{"compound": "aluminium nitride", "system": "+2% uniaxial strain along [11-20]", "method": "GW (G₀W₀@PBE)", "calculated minimum direct energy gap [eV]": 5.330, "experimental value": "unstrained AlN (adamantine, P63mc): band gap 6.2 eV (300 K)"}
{"compound": "Cd3Hg2S2Te3", "space_group": "Cm, no. 8", "system": "+1.5% biaxial strain in the (001) plane", "method": "DFT-r2SCAN", "calculated minimum direct energy gap [eV]": 0.337}
{"compound": "orthorhombic calcium titanium trioxide", "system": "+1% uniaxial strain along [001]", "method": "AM05", "calculated minimum direct energy gap [eV]": 2.362, "experimental value": "unstrained CaTiO3 (orthorhombic perovskite, Pnma): smallest direct gap 3.5 eV (Gamma-Gamma, approximate)"}
{"compound": "h-boron nitride", "space_group": "P6_3/mmc, no. 194", "system": "-1% biaxial strain in the (0001) plane", "method": "DFT (LDA)", "calculated minimum direct energy gap [eV]": 3.515, "experimental value": "BN (hexagonal (h-BN), P63/mmc): smallest direct gap 6.4 eV (film, 300 K, photocurrent spectroscopy)"}
{"compound": "WMo3S8", "space_group": "Pmm2, no. 25", "method": "r2SCAN+D3(BJ)", "calculated minimum direct energy gap [eV]": 1.660}
{"compound": "MgZnO2", "space_group": "Pmn2_1, no. 31", "method": "SCAN", "calculated minimum direct energy gap [eV]": 2.147, "experimental value": "MgZnO2 (alloy, P63mc): band gap 4.5 eV (film)"}
{"compound": "Ga3AlO6", "space_group": "Cm, no. 8", "method": "DFT-r2SCAN", "calculated minimum direct energy gap [eV]": 3.581, "experimental value": "Al0.5Ga1.5O3 (alloy, monoclinic beta, C2/m): band gap 5.15 eV (film, XPS energy loss onset)"}
{"compound": "BaGe6N8", "space_group": "Imm2, no. 44", "method": "GLLB-SC", "calculated minimum direct energy gap [eV]": 4.995}
{"compound": "strontium nitride chloride", "space_group": "R-3m, no. 166", "system": "-1.5% biaxial strain in the (0001) plane", "method": "HSE06@PBE", "calculated minimum direct energy gap [eV]": 3.094}
{"compound": "Pb8S3Se5", "space_group": "Pm", "system": "+0.8% biaxial strain in the (001) plane", "method": "DFT-HSE06", "calculated minimum direct energy gap [eV]": 0.889}
{"compound": "CsAuSe", "space_group": "Cmcm, no. 63", "method": "WC", "calculated minimum direct energy gap [eV]": 1.863}
{"compound": "Sc4AlN5", "space_group": "R-3m, no. 166", "system": "+3% biaxial strain in the (0001) plane", "method": "DFT-r2SCAN", "calculated minimum direct energy gap [eV]": 1.760}
{"compound": "wurtzite aluminium arsenide", "method": "GLLB-SC", "calculated minimum direct energy gap [eV]": 3.033, "experimental value": "AlAs (zincblende, F-43m): smallest direct gap 3.03 eV (300 K, excitonic gap, photoluminescence)"}
{"compound": "t-zirconium oxide", "system": "+0.5% uniaxial strain along [001]", "method": "HSE06@PBE", "calculated minimum direct energy gap [eV]": 6.202, "experimental value": "ZrO2 (tetragonal, P42/nmc): smallest direct gap 5.87 eV (film, nanostructure, 5 nm layers in Al2O3 nanolaminate, Al2O3 absorption subtracted, optical transmission and reflection)"}
{"compound": "GeZr3O8", "space_group": "P-4m2, no. 115", "method": "DFT-PBEsol", "calculated minimum direct energy gap [eV]": 1.090}
{"compound": "CsInClBr", "space_group": "P4mm, no. 99", "method": "DFT-r2SCAN", "calculated minimum direct energy gap [eV]": 3.272}